ilmenite-type MgSiO3, -1% biaxial strain in the (0001) plane
functional: GGA-PBE
relative change in the (0001) interplanar spacing: 0.434 %

InAlN2 (I-42d), +3.6% biaxial strain in the (001) plane
functional: MS2
calculated E_g (direct): 1.268 eV
experiment: Al0.5In0.5N (alloy, wurtzite, P63mc): optical gap = 2.56 eV (film, sputtered on sapphire, degenerate n-type 10^20-10^21 cm-3, Burstein-Moss shifted)

KFeHf2O6 (Amm2)
functional: r²SCAN
remark: not the ground state
CBM effective mass: 5.33 m₀

zinc-blende HgSe, -1.2% biaxial strain in the (001) plane
functional: LDA
mean atomic volume: 28.0 Å³ per atom
experiment: unstrained HgSe (F-43m): volume = 27.98 Å³/atom (diffraction)

Ti3Bi (P63/mmc), +2% biaxial strain in the (0001) plane
functional: GGA-PBE
relative change in the (0001) interplanar spacing: -1.682 %

NaCrSe2 (R-3m)
functional: LDA
CBM effective mass: 0.34 m₀

Zn2SnGeO6 (R3), -1.5% uniaxial strain along [0001]
functional: GGA-PBEsol
mean atomic volume: 10.4 Å³ per atom

Ta3Al5 (Pmmm)
functional: optB86b-vdW
remark: doubtful: it includes the strain energy of another functional's geometry
formation energy: -0.22 eV per atom